| Formula | Symmetry | System | Method | Computed smallest direct gap [eV] | experiment |
|---|---|---|---|---|---|
| Cu2WS2Se2 | Fmm2 | sheet, 1 layer | PBE+D3(BJ) | 1.709 | - |
| orthorhombic calcium magnesium silicide | Pnma, No. 62 | - | HSE06 | 0.283 | band gap = 0.26 eV (photoemission) |